{"formula": "Bi4Br2Ru", "sg": "I4/m, No. 87", "case": "(110) in-plane biaxial strain of +3%", "xc": "HSE06+D3(BJ)", "remark": "doubtful: the cells may differ in a second way, such as a distortion that only some of them made, so their differences needn't come from the stated change", "calculated energy band gap [eV]": 1.2}
{"formula": "GdNaS2", "sg": "R-3m, No. 166", "xc": "revPBE0", "remark": "doubtful: the k-points may have missed a band edge, or a crossing of bands", "calculated energy band gap [eV]": 3.8, "experiment": "GdNaS2 (R-3m): band gap 3.76 eV (doped, band edge in photoluminescence excitation)"}
{"formula": "Mg2O6PbZr", "sg": "R3, No. 146", "xc": "RS-DDH", "calculated energy band gap [eV]": 4.1}
{"formula": "W4Mo3", "sg": "R-3m", "case": "-2.4% biaxial strain in the (0001) plane", "xc": "DFT-HSE06", "calculated energy band gap [eV]": 0.0}
{"formula": "S7TaTeW3", "sg": "P3m1, No. 156", "xc": "DFT (LDA)", "calculated energy band gap [eV]": 0.0}
{"formula": "C6H8P2O4", "sg": "P21/c", "xc": "rVV10", "calculated energy band gap [eV]": 2.0}
{"formula": "BrHILu", "sg": "P-3m1, No. 164", "case": "P-3m1-ordered, unlike-pair fraction 15%", "xc": "DFT-r2SCAN", "calculated energy band gap [eV]": 3.4}
{"formula": "Lu6O12Ta", "sg": "R-3, No. 148", "xc": "SG4", "calculated energy band gap [eV]": 0.0}
{"formula": "CoPd2PtSi5", "sg": "P3m1, No. 156", "xc": "DFT-r2SCAN", "calculated energy band gap [eV]": 0.0}
{"formula": "InRbS2", "sg": "R-3m, No. 166", "case": "using the RbRhS2 cell parameters", "xc": "DFT-HSE06", "calculated energy band gap [eV]": 3.6}
{"formula": "Ga2In", "sg": "I4/mmm, No. 139", "xc": "r²SCAN+SOC", "calculated energy band gap [eV]": 0.0}
{"formula": "Sr2CaMgCl8", "sg": "Immm", "xc": "DFT-HSE06", "calculated energy band gap [eV]": 6.1}
{"formula": "rutile O2Sn", "case": "uniaxial strain ∥ [110]: +1.6%, transverse dimensions constant", "xc": "rVV10", "calculated energy band gap [eV]": 0.3, "experiment": "O2Sn (P42/mnm): band gap 3.7 eV (n-type)"}
{"formula": "Mg3BN3", "sg": "P4/mmm", "case": "+1.5% biaxial strain in the (100) plane, other dimensions held", "xc": "DFT-HSE06", "calculated energy band gap [eV]": 1.3}
{"formula": "ordered Hf2Pt2Al0.5In0.5Sb", "sg": "I-4, No. 82", "xc": "DFT-HSE06", "calculated energy band gap [eV]": 1.3}
{"formula": "Pt2Se10Sn2Ta", "sg": "P-3m1, No. 164", "case": "uniaxial strain ∥ [1-100]: +1.6%, transverse dimensions constant", "xc": "HSE06+D3(BJ)", "calculated energy band gap [eV]": 0.0}
{"formula": "C11b AlCr2", "case": "ε_[100] = -2%, uniaxial", "xc": "r²SCAN+rVV10", "calculated energy band gap [eV]": 0.0}
{"formula": "Sb6GaP4As3", "sg": "R3m", "case": "on the lattice of In6GaP4As3", "xc": "DFT-HSE06", "calculated energy band gap [eV]": 0.0}
{"formula": "VMoP2", "sg": "P3m1", "xc": "DFT-r2SCAN", "calculated energy band gap [eV]": 0.0}
{"formula": "Al3PtY4", "sg": "Pmm2, No. 25", "xc": "LAK", "calculated energy band gap [eV]": 0.0}
{"formula": "ordered Mg0.2Hg0.8Se0.4Te0.6", "sg": "C2/m, No. 12", "xc": "PBEsol+D3(BJ)", "calculated energy band gap [eV]": 0.0}
{"formula": "BaSbO3", "sg": "C2/m", "xc": "DFT-HSE06", "calculated energy band gap [eV]": 1.5, "experiment": "BaSbO3 (breathing-distorted cubic perovskite, Fm-3m): smallest direct gap 2.54 eV (powder, 300 K, diffuse reflectance spectroscopy)"}
{"formula": "Ni4ScZn", "sg": "F-43m, No. 216", "xc": "DFT-HSE06", "calculated energy band gap [eV]": 0.0}
{"formula": "PbS3V", "sg": "Cmc21, No. 36", "case": "AFM, alternating (001) planes", "xc": "LC-ωPBE", "calculated energy band gap [eV]": 5.9}
{"formula": "Sn2MnTe4", "sg": "C2/m", "case": "spins parallel", "xc": "optB86b-vdW", "calculated energy band gap [eV]": 0.0}
{"formula": "GeN2Ti4", "sg": "Cmcm, No. 63", "case": "ε_[100] = -1.5%, uniaxial", "xc": "DFT-PBEsol", "calculated energy band gap [eV]": 0.0}
{"formula": "C2HfV2", "sg": "Immm, No. 71", "case": "using the TiV2C2 cell parameters", "xc": "DFT-PBEsol", "calculated energy band gap [eV]": 0.0}
{"formula": "BiGaHf2Ni2", "sg": "P-4m2, No. 115", "case": "using the Hf2Pt2GaBi cell parameters", "xc": "CAM-B3LYP", "calculated energy band gap [eV]": 2.2}
{"formula": "GaNaO2", "sg": "P63/mmc, No. 194", "xc": "HSE06@PBE", "calculated energy band gap [eV]": 2.7}
{"formula": "C6H10Br2HgN2S4", "sg": "P-1, No. 2", "case": "P = 6 GPa", "xc": "DD-PBE0", "calculated energy band gap [eV]": 4.3}
{"formula": "OSY", "sg": "Cm, No. 8", "xc": "DFT-HSE06", "calculated energy band gap [eV]": 3.6}
{"formula": "ordered W0.75Mo0.25O3", "sg": "Pmmm, No. 47", "case": "(010) in-plane biaxial strain of +0.8%", "xc": "DFT-PBEsol", "calculated energy band gap [eV]": 0.3}